DD-r²SCANH with spin-orbit coupling predicts that hexagonal SbCl3 (space group P63/m) has a calculated band gap of 3.89 eV.
r2SCAN gives SrAg2 (space group Fd-3m) a volume of 24.3 Å³ per atom. In the lab, SrAg2 (Imma) shows a volume of 25.57 Å³/atom (diffraction).
PBEsol predicts that cubic MgCdAs (space group F-43m) has a magnetic moment of 0.00 μB per atom.
Boltzmann equation in PET-MAD, on a structure that the potential relaxed and DFT didn't predicts that orthorhombic PbHg2Te2Br2 (space group I212121) (temperature: 300) has a share of the lattice thermal conductivity that is tunnelling between modes at 300 K by the Boltzmann equation in a learned potential of 24 %, a share of the heat-carrying phonons' scattering that is by four-phonon collisions at 300 K by the Boltzmann equation in a learned potential of 19 % and a free path beyond which half of the heat is carried at 300 K by the Boltzmann equation in a learned potential of 15.1 nm.
r2SCAN gives cubic DyPd2Bi (space group Fm-3m) a volume of 20.4 Å³ per atom.
a learned potential, which relaxed it where DFT didn't gives tetragonal Pd5GaPb2 (space group I4/mcm) a volume, as a learned potential alone relaxes it of 16.90 Å³ per atom, a formation energy, as a learned potential alone relaxes it of -0.398 eV per atom and an energy above rivals, as a learned potential alone relaxes it of 75 meV per atom.
r2SCAN predicts that Na2Ge(BO3)2 (space group R-3m) has a magnetic moment of 0.00 μB per atom.
r2SCAN predicts that LaNiPt4 (space group P-6m2) has a formation energy of -0.75 eV per atom.
G0W0 with spin-orbit coupling predicts that tetragonal Ba2Ca2P2O (space group I4/mmm) has a calculated band gap of 1.45 eV.
r2SCAN predicts that MgSO4 (space group Cmcm) has a calculated least direct gap of 6.66 eV.
r2SCAN gives monoclinic Al4CO4 (space group Cm) a Fröhlich coupling α of the electrons of 1.09, a binding of the electrons' large polaron of 111.5 meV, a Fröhlich coupling α of the holes of 5.01, an electronic permittivity behind the polarons of 3.13, a static permittivity behind the polarons of 5.9 and a mean energy of the longitudinal polar phonons of 101 meV.
HSE06 predicts that GaSnSbO6 (space group Cm) has a calculated least direct gap of 3.16 eV, a density of 6.29 g/cm³ and an energy above competing phases of 84 meV/atom.
r²SCAN+rVV10 predicts that β-ZnC2O4 has a magnetic moment of 0.00 μB per atom.
r²SCAN+rVV10 gives NaCuTe (space group P-6m2) a magnetic moment of 0.00 μB per atom.
r²SCAN+rVV10 predicts that pyrite-type Ir3Te8 (space group R-3) has a formation energy of -0.30 eV per atom.
r²SCAN+rVV10 predicts that monoclinic Hf(CN2)2 (space group C2/c) has a formation energy of -0.62 eV per atom.
isotropic Eliashberg theory in PBEsol gives perovskite CaPdH3 (space group Pm-3m) a superconducting temperature by isotropic Eliashberg theory of 0.0 K.
Boltzmann equation in PET-MAD (on a structure that the potential relaxed and DFT didn't) predicts that scheelite-type BaWO4 (space group I41/a) (temperature: 600) has a mean lattice thermal conductivity at 600 K by the Boltzmann equation in a learned potential of 1.30 W/(m K), a lattice thermal conductivity in its best direction at 600 K by the Boltzmann equation in a learned potential of 1.40 W/(m K), a lattice thermal conductivity in its worst direction at 600 K by the Boltzmann equation in a learned potential of 1.10 W/(m K), a ratio of the best direction's lattice thermal conductivity to the worst's at 600 K by the Boltzmann equation in a learned potential of 1.29, a mean lattice thermal conductivity with one isotope of each element at 600 K by the Boltzmann equation in a learned potential of 1.30 W/(m K) and a mean width of the phonons, as a share of their frequency, at 600 K by the Boltzmann equation in a learned potential of 6.4 %.
r²SCAN+rVV10 gives K3Cu3Sb2 (space group I-43m) a density of 4.04 g/cm³, an energy above competing phases of 231 meV/atom and a cohesive energy of 2.72 eV/atom.
r2SCAN predicts that tetragonal Ti3Ga4 (space group P4/mbm) has a volume of 16.7 Å³ per atom.
r²SCAN+rVV10 gives tetragonal Tl4SeCl2 (space group I-42d) an electron effective mass of 0.33 electron masses.
HSE06 predicts that CdInCl3 (space group Pnma) has a calculated band gap of 2.92 eV.
r2SCAN predicts that Li2Ni2TiO5 (space group C2/m) has a volume of 8.7 Å³ per atom.
HSE06 gives monoclinic LiPSe2 (space group Cc) a calculated band gap of 1.59 eV.
r²SCAN+rVV10 gives rhombohedral Zr2BBr2 (space group R-3m) a mean plasma frequency within the layers of 4.37 eV.
r²SCAN+rVV10 predicts that orthorhombic RbICl2 (space group Pnma) has a formation energy of -1.33 eV per atom. Experimentally, it has a formation enthalpy of -491.3 kJ/mol, or -1.273 eV/atom (powder, reaction calorimetry with aqueous silver nitrate).
r2SCAN gives monoclinic PbBr6 (space group C2/m) a formation energy of -0.39 eV per atom.
r²SCAN+rVV10 gives Na3AlF6 (space group P-31c) a formation energy of -3.41 eV per atom. Experiment gives Na3AlF6 (cryolite, P21/c) a formation enthalpy of -3284 kJ/mol (298 K).
r2SCAN predicts that PaPtCd (space group P-62m) has a calculated band gap of 0.00 eV.
r2SCAN predicts that orthorhombic ordered LiSb0.5As0.5 (space group P212121) has a calculated band gap of 0.82 eV.
HSE06 predicts that rhombohedral NaAgBr2 (space group R-3m) has a calculated band gap of 3.52 eV.
r2SCAN gives tetragonal RbIrP (space group P4/nmm) a phonon-limited resistivity at 300 K along the best direction of 17.92 μΩ cm, a ratio of the highest to the lowest resistivity by direction of 12.13, a phonon-limited resistivity at 77 K by Ziman's formula in r2SCAN of 3.75 μΩ cm, a rise of the phonon-limited resistivity with temperature at 300 K in r2SCAN of 0.38 % per K, a Drude lifetime of the electrons at 300 K in r2SCAN of 20.1 fs and a plasma energy in r2SCAN of 3.07 eV.